1. rhombohedral LaFeO₃, -1.2% (0001) biaxial strain: r2SCAN density of states within about 0.2 eV of the Fermi level 0.235 states/eV per atom, spin polarisation near the Fermi level -17.73 %, largest spin moment on one atom 3.978 μB, energy relative to the unstrained cell 4.025 meV/atom, mean in-plane stress, positive in tension -3.877 GPa; vs expt.: unstrained LaFeO3 (orthorhombic perovskite, Pnma): ordered moment 4.6 μB (for Fe)
2. tetragonal Ag₂CuSbTe₄ (I-42m, no. 121), ε_[100] = +2%, uniaxial: r2SCAN density of states within about 0.2 eV of the Fermi level 0.359 states/eV per atom, energy relative to the unstrained cell 0.966 meV/atom, uniaxial stress, positive in tension 0.493 GPa
3. tetragonal PbMgBiH (P4/nmm, no. 129): LDA density of states within about 0.2 eV of the Fermi level 0.113 states/eV per atom
4. rhombohedral Pt₂NiAl₃ (R3m, no. 160), +0.5% (11-20) biaxial strain: mBEEF density of states within about 0.2 eV of the Fermi level 0.456 states/eV per atom